| compound | space group | case | method | remark | result | experiment |
|---|---|---|---|---|---|---|
| chalcopyrite copper indium selenide | I-42d | non-spin-polarized | r²SCAN+rVV10 | - | mean atomic volume 24 Å³/atom | CuInSe2 (I-42d): volume 24.30 Å³/atom (293 K, diffraction) |
| InGe2Sb | I-42d | - | PBEsol | - | mean atomic volume 29 Å³/atom | - |
| dugganite-type V2Zn3Pb3TeO14 | - | - | r2SCAN | - | mean atomic volume 15 Å³/atom | volume 14.47 Å³/atom (293 K, diffraction) |
| NiMg2Sc2 | I4/mmm | - | r²SCAN+rVV10 | - | heat of formation -0.2 eV per atom | - |
| AgMoO6P | P2_1/c | substitutional nitrogen on the oxygen site | the study of a defect (r²SCAN, against HSE06's band edges) | - | defect formation enthalpy at mid-gap E_F under the growth conditions most favourable to the defect 3.37 eV | - |
| BePt2V | P4/mmm | - | r2SCAN | - | rigidity modulus 131 GPa; E-modulus 329 GPa | - |
| Pt5Pu (10-10) | P6/mmm | - | r2SCAN | - | ΔE_ads of undissociated H2S at the r²SCAN level -1.14 eV | - |
| In2CaSe4 | Cccm | - | G0W0 with spin-orbit coupling | - | calculated electronic band gap 2.8 eV | - |
| Al3Fe2Si (111) | Fd-3m | - | r2SCAN | - | WF 4.4 eV | - |
| AgCd2AlSe4 | I-42m | - | derived from HSE06, and from the study of doping limits (r²SCAN, against HSE06's band edges) | - | separation of the n-type and p-type Fermi-level pinning energies 1.06 eV | - |
| Pt2TmSi (110) | Pnma | - | r2SCAN | - | surface formation energy 1.5 J/m^2 | - |
| RuTh2 | I4/mcm | - | r2SCAN | with most of the surface rearranged | average surface energy of the equilibrium crystal shape 1.01 J/m^2; flatness of the Wulff polyhedron 1; elongation ratio of the Wulff shape 1.27; sphericity of the Wulff shape 0.95; ΔE_f (5 nm particle) -0.134 eV per atom | - |
| Y3Sb2Se | Immm | - | r²SCAN+rVV10 | - | bulk modulus K 71 GPa | - |
| SnYGe (041) | Cmcm | - | r2SCAN | - | WF 4.3 eV | - |
| Nb3Tl2S6 | R32 | - | r2SCAN | - | heat of formation -1.2 eV per atom | - |
| PdK2Te2 | Immm | - | r²SCAN+rVV10 | - | rigidity modulus 11 GPa; E-modulus 30 GPa | - |
| magnesium ditantalate | Pbcn | - | r2SCAN | - | mean atomic volume 11 Å³/atom | MgTa2O6 (P42/mnm): volume 11.38 Å³/atom (diffraction) |
| ordered HgTe0.25Se0.25S0.5 | I-42m | - | HSEsol | - | net magnetic moment μ 0.0 μ_B/atom | - |
| Al4CoZnO8 | F-43m | - | r²SCAN+U | - | site magnetic moment (max.) 2.49 μ_B; J_s 0.00 T; lowest energy among non-FM spin configurations, referenced to FM -3 meV per magnetic atom | - |
| NiGeB2O6 | R-3 | - | r²SCAN+U | without LO-TO splitting | highest phonon wavenumber at q = 0 (without LO–TO splitting) 1253 1/cm | - |
| Zr3GeO8 | I-42m | - | r2SCAN | without LO-TO splitting | highest phonon wavenumber at q = 0 (without LO–TO splitting) 763 1/cm | - |
| MoSc3O6 | Ia-3 | element: O | r²SCAN+U | - | formation energy of a surface O vacancy 6.02 eV | - |
| PtCa3As2 | Pnma | - | HSE06 | - | calculated electronic band gap 0.4 eV | - |
| Ni4SrAs2 | P4_2/mnm | - | r2SCAN | - | calculated density 7.61 g cm⁻³; energy above the convex hull of competing phases 105 meV/atom; cohesive energy E_c 4.17 eV per atom; density of states at the Fermi energy 0.84 per eV per atom | - |